Simulation summary

- hexagonal La2BiAlO6 [P-6m2, no. 187]: TPSS theoretical smallest direct gap 2.933 eV
- monoclinic InGaAl2N4 [Cm, no. 8], -1% biaxial strain in the (001) plane: HSE06@PBE theoretical smallest direct gap 2.944 eV
- beta-GaSe: revPBE theoretical smallest direct gap 0.962 eV; vs measured: smallest direct gap 1.97 eV (powder, diffuse reflectance)
- PbCdSeTe [R3m]: HSE06@PBE theoretical smallest direct gap 1.382 eV
- trigonal Cd6S5Se [P3m1, no. 156], +1.6% biaxial strain in the (10-10) plane: AM05 theoretical smallest direct gap 0.673 eV
- trigonal InAlN2 [P3m1, no. 156], -1% biaxial strain in the (0001) plane: rSCAN theoretical smallest direct gap 1.329 eV; vs measured: Al0.5In0.5N (alloy, wurtzite, P63mc): optical gap 2.56 eV (film, sputtered on sapphire, degenerate n-type 10^20-10^21 cm-3, Burstein-Moss shifted)
- Ge3CO8 [C2]: DFT (LDA) theoretical smallest direct gap 3.359 eV
- rhombohedral NaLiNb2O6 [R3, no. 146]: GW (G0W0@PBE) theoretical smallest direct gap 4.668 eV
- monoclinic SnSi4 [Cm, no. 8]: GLLB-SC theoretical smallest direct gap 0.839 eV
- tetragonal LaYAl2O6 [P4/mmm, no. 123], -0.8% uniaxial strain along [001]: DFT-PBEsol theoretical smallest direct gap 3.219 eV
- orthorhombic Na2NiO2 [Cmc21, no. 36]: r²SCAN0 theoretical smallest direct gap 4.960 eV
- monoclinic Ge4HfSnO8 [P2/m, no. 10]: PBE0@PBE theoretical smallest direct gap 3.192 eV